KAuF4 (I4/mcm): calculated and measured properties

Volume: calculated: GGA-PBE 18.6 Å³/atom; GGA-PBEsol 17.18 Å³/atom; PET-OMAD-S (machine-learned potential) 17.24 Å³/atom; SevenNet-0 (machine-learned potential) 18.6 Å³/atom; r²SCAN+rVV10 16.46 Å³/atom; r²SCAN 17.03 Å³/atom; SevenNet-l3i5 (machine-learned potential) 18.41 Å³/atom; PBE+D3(BJ) 17.86 Å³/atom; HSE 17.93 Å³/atom; optB88-vdW 17.22 Å³/atom; DFT-LDA 15.25 Å³/atom; PET-MAD-S 1.6 (machine-learned potential) 16.95 Å³/atom | expt.: 17.01 Å³/atom (diffraction)
Lattice constant c: calculated: HSE 11.45 Å; GGA-PBE 11.5 Å; GGA-PBEsol 11.35 Å | expt.: 11.38 Å (KBrF4 type, X-ray powder diffraction)
Density: calculated: HSE 4.817 g/cm³; r²SCAN 5.07 g/cm³; GGA-PBE 4.642 g/cm³; GGA-PBEsol 5.028 g/cm³; r²SCAN+rVV10 5.25 g/cm³ | expt.: 5.07 g/cm³ (KBrF4 type, powder, X-ray density)